- tetragonal Ti2LaNaO6 (I-42m), biaxial ε∥ = -2.4%, (001) plane: MS2 mean atomic volume 11.2 Å³ per atom
- tetragonal RuTiSr2O6 (P4/mmm): DFT (PBE) mean atomic volume 12.3 Å³ per atom
- tetragonal GaCuTe2 (P4/mmm): PET-MAD-S 1.6 (machine-learned potential) mean atomic volume 22.8 Å³ per atom
- monoclinic Al4PAs2Sb (Pm), uniaxially strained by +1.6% along [001]: GFN1-xTB (tight binding) mean atomic volume 22.4 Å³ per atom
- tetragonal MoZnSr2O6: DFT (PBEsol) mean atomic volume 12.3 Å³ per atom [lab value: volume = 12.46 Å³/atom (diffraction)]
- rhombohedral Pb5C4Ge (R3m): PET-MAD-S 1.6 (machine-learned potential) mean atomic volume 21.2 Å³ per atom
- trigonal GeSi2 (P3m1): GFN1-xTB (tight binding) mean atomic volume 22.7 Å³ per atom
- B2 CoAl (Pm-3m), at 3 GPa: DFT (PBE) mean atomic volume 11.5 Å³ per atom
- monoclinic VTaTiSi6 (P2), biaxial ε∥ = -1%, (001) plane: DFT (r2SCAN) mean atomic volume 13.4 Å³ per atom
- orthorhombic HgMgO2 (Amm2): MACE-MPA-0 (machine-learned potential) mean atomic volume 13.4 Å³ per atom
- stannite CdCu2GeSe4 (I-42m): PET-OMAD-S (machine-learned potential) mean atomic volume 22.6 Å³ per atom
- rhombohedral AlRuLa2O6 (R-3), uniaxially strained by -1% along [0001]: DFT (PBEsol) mean atomic volume 11.5 Å³ per atom
- C54 TiSi2: DFT (r2SCAN) mean atomic volume 14.0 Å³ per atom [lab value: volume = 14.14 Å³/atom (diffraction)]
- rhombohedral Ni2PtCo (R3m): PET-OMat-S (machine-learned potential) mean atomic volume 12.3 Å³ per atom
- MnP-type WP (Pnma), at 12 GPa: PET-MAD-S 1.6 (machine-learned potential) mean atomic volume 13.8 Å³ per atom [lab value: WP (Pnma) at ambient pressure: volume = 14.39 Å³/atom (diffraction)]
- α-BeCl2, biaxial ε∥ = +2%, (100) plane: r²SCAN+D3(BJ) mean atomic volume 22.4 Å³ per atom [lab value: unstrained BeCl2 (Ibam): volume = 22.58 Å³/atom (diffraction)]
- hexagonal NbTaC2 (P-6m2), under an applied pressure of 3 GPa: DFT (PBE) mean atomic volume 11.1 Å³ per atom
- YAlTaNbO8 (P2), +2% uniaxial strain along [010]: DFT (PBE) mean atomic volume 11.9 Å³ per atom
- MnMoO4 (Cmmm): DFT-LDA mean atomic volume 9.7 Å³ per atom [lab value: MnMoO4 (C2/m): volume = 14.23 Å³/atom (diffraction)]
- galena (PbS) (Fm-3m), +2.4% uniaxial strain along [111]: DFT (PBE) mean atomic volume 27.3 Å³ per atom [lab value: unstrained PbS (Fm-3m): volume = 26.15 Å³/atom (diffraction)]
- L12 Ni3Ge (Pm-3m): DFT (PBEsol) mean atomic volume 11.0 Å³ per atom
- orthorhombic Nb2LiO5 (Pnma): DFT (PBEsol) mean atomic volume 13.3 Å³ per atom
- CdAs (P63/mmc): DFT (r2SCAN) mean atomic volume 22.7 Å³ per atom
- tetragonal Ni4Fe3Mn3 (P4/mmm): PET-OMat-S (machine-learned potential) mean atomic volume 11.2 Å³ per atom
- cubic TiHfSrBaO6 (F-43m): DFT (PBE) mean atomic volume 13.6 Å³ per atom
- cubic RuTaSb (F-43m): r²SCAN+SOC mean atomic volume 19.4 Å³ per atom
- orthorhombic MoW2O9 (Cmmm): MACE-MPA-0 (machine-learned potential) mean atomic volume 14.4 Å³ per atom
- orthorhombic AlIn4Sb5 (Imm2): DFT (PBEsol) mean atomic volume 33.5 Å³ per atom
- orthorhombic Ti2MgO5 (Cmc21): DFT (PBE) mean atomic volume 11.7 Å³ per atom [lab value: Ti2MgO5 (Cmcm): volume = 11.37 Å³/atom (diffraction)]
- cubic AlN (Fm-3m), biaxial ε∥ = -0.8%, (111) plane: MEAM (force field) mean atomic volume 8.4 Å³ per atom [lab value: unstrained AlN (P63mc): volume = 10.43 Å³/atom (diffraction)]
- CoNi2CuAl4 (Pmmm): SevenNet-l3i5 (machine-learned potential) mean atomic volume 12.2 Å³ per atom
- hexagonal GaN, biaxial ε∥ = +2.4%, (11-20) plane: GFN1-xTB (tight binding) mean atomic volume 13.4 Å³ per atom [lab value: unstrained GaN (P63mc): volume = 11.52 Å³/atom (diffraction)]